DFT results

Task: estimate the vdW-DF-C09 result for ordered W$_{0.5}$Mo$_{0.5}$Se$_{2}$ (P$\bar{6}$m2, no. 187) (remark: without LO-TO splitting).
Answer: maximum zone-center phonon frequency (no LO-TO splitting) 346 cm⁻¹

Task: estimate the PBEsol result for Mg$_{3}$SeTe$_{2}$ (P$\bar{6}$m2, no. 187) (remark: without LO-TO splitting).
Answer: maximum zone-center phonon frequency (no LO-TO splitting) 319 cm⁻¹

Q: What does EAM (force field) give for Fe$_{3}$Pt$_{4}$Ni$_{5}$ (Pmmm, no. 47) (remark: without LO-TO splitting)?
A: The maximum zone-center phonon frequency (no LO-TO splitting) is 272 cm⁻¹.

Task: estimate the optB88-vdW result for barium iodide (BaI$_{2}$) (R$\bar{3}$m, no. 166) (remark: without LO-TO splitting).
Answer: maximum zone-center phonon frequency (no LO-TO splitting) 114 cm⁻¹

Task: estimate the LDA result for w-BN (P63mc) (remark: without LO-TO splitting).
Answer: maximum zone-center phonon frequency (no LO-TO splitting) 1135 cm⁻¹
Experimentally, BN (hexagonal, P63/mmc) has a highest zone-centre phonon of 1370 cm⁻¹ (Lorentz oscillator parameters from literature infrared data).

Task: estimate the PBEsol result for Ca$_{3}$SiSe (Imma, no. 74) ((001) in-plane biaxial strain of -2%) (remark: without LO-TO splitting).
Answer: maximum zone-center phonon frequency (no LO-TO splitting) 296 cm⁻¹

Q: What does AM05 give for MgZnO2 (R3m) (remark: without LO-TO splitting)?
A: The maximum zone-center phonon frequency (no LO-TO splitting) is 548 cm⁻¹.

Task: estimate the PBE+D3(BJ) result for t-selenium ((0001) in-plane biaxial strain of +0.8%) (remark: without LO-TO splitting).
Answer: maximum zone-center phonon frequency (no LO-TO splitting) 204 cm⁻¹
In the lab, unstrained Se (trigonal, P3121) shows a highest zone-centre phonon of 237 cm⁻¹ (A1 mode, Raman scattering).

Q: What does vdW-DF-cx give for Cs$_{2}$FCl (R$\bar{3}$m, no. 166) (remark: without LO-TO splitting)?
A: The maximum zone-center phonon frequency (no LO-TO splitting) is 192 cm⁻¹.

Q: What does PBEsol give for In$_{2}$GaAs$_{3}$ (Imm2, no. 44) (remark: without LO-TO splitting)?
A: The maximum zone-center phonon frequency (no LO-TO splitting) is 248 cm⁻¹.

Q: What does PBEsol give for OsRuAl$_{4}$ (C2/m, no. 12) (remark: without LO-TO splitting)?
A: The maximum zone-center phonon frequency (no LO-TO splitting) is 460 cm⁻¹.

Task: estimate the PET-MAD-S 1.6 (machine-learned potential) result for WC-type NbN (P-6m2) (+1% biaxial strain in the (0001) plane, other dimensions held) (remark: without LO-TO splitting).
Answer: maximum zone-center phonon frequency (no LO-TO splitting) 503 cm⁻¹

Q: What does r2SCAN give for Ta$_{4}$GeC$_{3}$ (P$\bar{4}$3m, no. 215) (remark: without LO-TO splitting)?
A: The maximum zone-center phonon frequency (no LO-TO splitting) is 671 cm⁻¹.

Q: What does PET-OMat-S (machine-learned potential) give for MnPdCoCu5 (Pmm2) (remark: without LO-TO splitting)?
A: The maximum zone-center phonon frequency (no LO-TO splitting) is 254 cm⁻¹.

Q: What does r2SCAN give for TiNbRu$_{2}$ (P4/mmm, no. 123) (uniaxial [110] strain of -1.5%) (remark: without LO-TO splitting)?
A: The maximum zone-center phonon frequency (no LO-TO splitting) is 306 cm⁻¹.

Q: What does PBEsol give for beta-Si3N4 (P63/m) (at 15 GPa) (remark: without LO-TO splitting)?
A: The maximum zone-center phonon frequency (no LO-TO splitting) is 1110 cm⁻¹.
Measurements on Si3N4 (P63/m) at ambient pressure find a highest zone-centre phonon of 1047 cm⁻¹ (Raman).

Q: What does MACE-MPA-0 (machine-learned potential) give for KBiZr$_{2}$O$_{6}$ (I$\bar{4}$2m, no. 121) (remark: without LO-TO splitting)?
A: The maximum zone-center phonon frequency (no LO-TO splitting) is 734 cm⁻¹.

Task: estimate the PET-OMAD-S (machine-learned potential) result for SnGe (Pmma) (+1.5% shear strain between [100] and [010]) (remark: without LO-TO splitting).
Answer: maximum zone-center phonon frequency (no LO-TO splitting) 233 cm⁻¹

Q: What does SevenNet-l3i5 (machine-learned potential) give for lithium oxide (Li$_{2}$O) (Pn$\bar{3}$m, no. 224) (remark: without LO-TO splitting)?
A: The maximum zone-center phonon frequency (no LO-TO splitting) is 763 cm⁻¹.
When Li2O (antifluorite, Fm-3m) is measured, the highest zone-centre phonon is 520 cm⁻¹ (powder, Raman spectroscopy).

Task: estimate the PBEsol result for Cu2ZnSnSe4 (I-42m) (remark: without LO-TO splitting).
Answer: maximum zone-center phonon frequency (no LO-TO splitting) 223 cm⁻¹
Experimentally, Cu2ZnSnSe4 (I-4) has a highest zone-centre phonon of 236 cm⁻¹ (powder, Raman).

Task: estimate the LDA result for sodium chloride (NaCl) (remark: doubtful; without LO-TO splitting).
Answer: maximum zone-center phonon frequency (no LO-TO splitting) 202 cm⁻¹
As measured, NaCl (Fm-3m) has a highest zone-centre phonon of 164 cm⁻¹ (film, far-infrared transmission).

Task: estimate the MACE-MPA-0+D3(BJ) (machine-learned potential) result for HfSnGe2O8 (I-4) (remark: without LO-TO splitting).
Answer: maximum zone-center phonon frequency (no LO-TO splitting) 754 cm⁻¹

Task: estimate the PET-OMat-S (machine-learned potential) result for IrCo$_{7}$ (P$\bar{6}$m2, no. 187) (remark: without LO-TO splitting).
Answer: maximum zone-center phonon frequency (no LO-TO splitting) 274 cm⁻¹

Q: What does PBEsol give for ordered Mg$_{0.2}$Zn$_{0.8}$O (R3m, no. 160) (remark: without LO-TO splitting)?
A: The maximum zone-center phonon frequency (no LO-TO splitting) is 601 cm⁻¹.

Q: What does LDA give for Sn$_{3}$Sb$_{4}$ (P6$_{3}$/m, no. 176) (remark: without LO-TO splitting)?
A: The maximum zone-center phonon frequency (no LO-TO splitting) is 175 cm⁻¹.

Q: What does EAM (force field) give for Zr$_{5}$CuPb$_{3}$ (P6$_{3}$/mcm, no. 193) (remark: doubtful: it relaxed to a cell whose proportions differ from the given one's by over 8%; without LO-TO splitting)?
A: The maximum zone-center phonon frequency (no LO-TO splitting) is 229 cm⁻¹.

Q: What does PBE+D3(BJ) give for In$_{2}$SbBr (Cm, no. 8) (remark: without LO-TO splitting)?
A: The maximum zone-center phonon frequency (no LO-TO splitting) is 173 cm⁻¹.

Task: estimate the PET-OMat-S (machine-learned potential) result for ordered CdS$_{0.5}$Te$_{0.5}$ (P$\bar{4}$m2, no. 115) ((110) in-plane biaxial strain of +1.5%) (remark: without LO-TO splitting).
Answer: maximum zone-center phonon frequency (no LO-TO splitting) 218 cm⁻¹

Task: estimate the PBEsol result for CdZnSSe (Pmm2, no. 25) (at p = 0.5 GPa) (remark: without LO-TO splitting).
Answer: maximum zone-center phonon frequency (no LO-TO splitting) 273 cm⁻¹

Q: What does r2SCAN give for B2 MgSc (Pm$\bar{3}$m, no. 221) (remark: without LO-TO splitting)?
A: The maximum zone-center phonon frequency (no LO-TO splitting) is 269 cm⁻¹.

Q: What does vdW-DF2 give for ordered Ga$_{0.5}$Al$_{0.5}$N (P3m1, no. 156) (at p = 0.5 GPa) (remark: without LO-TO splitting)?
A: The maximum zone-center phonon frequency (no LO-TO splitting) is 656 cm⁻¹.

Task: estimate the SevenNet-0 (machine-learned potential) result for AuCu$_{2}$Cl$_{3}$ (Cmc2$_{1}$, no. 36) (remark: doubtful: it relaxed to a cell whose proportions differ from the given one's by over 8%; without LO-TO splitting).
Answer: maximum zone-center phonon frequency (no LO-TO splitting) 263 cm⁻¹